Calculated properties

According to DFT-r2SCAN, monoclinic GdAl₃(BO₃)₄ [C2, #5] (remark: the magnetic order is undecided) has a largest site-resolved magnetic moment of 6.88 μB and a magnetization of 0.45 T.
According to DFT-r2SCAN, Li2ZnCl4 [I-42m] has a volume per atom of 23.3 A^3/atom. As measured, Li2ZnCl4 (Fd-3m) has a volume of 19.77 Å³/atom (diffraction).
At the learned potential, on a structure that it relaxed and DFT didn't level, the (100) face of VCr₄Ge₃ [I4/mcm, #140] shows a hydrogen adsorption energy predicted by a machine-learning interatomic potential on a structure optimised by the potential rather than by DFT of -0.25 eV, a nitrogen adsorption energy predicted by a machine-learning interatomic potential on a structure optimised by the potential rather than by DFT of 0.53 eV and a hydrogen adsorption energy minus nitrogen adsorption energy from a machine-learning force field (MLFF), on an MLFF-optimised structure not optimised by DFT of -0.78 eV.
At the DFT-r2SCAN level, BaY2MgO5 [Immm] shows a theoretical density of 5.63 g/cc, a decomposition energy (negative if stable) of 21 meV/atom and an energy of cohesion of 6.34 eV per atom.
At the DFT-r2SCAN level, Ba₃NiCu₂ [P6₃/mmc, #194] shows a volume per atom of 29.5 A^3/atom.
According to DFT-PBE, L12 TiPt₃ [Pm3̄m, #221] has a volume per atom of 15.4 A^3/atom. Experimentally, it has a volume of 14.80 Å³/atom (diffraction).
According to DFT-r2SCAN, RbGa(HPO3)2 [P-3m1] has an optical dielectric constant calculated with r2SCAN of 2.43.
According to DFT-r2SCAN, Ba₆Nb₂O₁₁ [Cm, #8] has a magnetic moment of 0.00 Bohr magnetons per atom.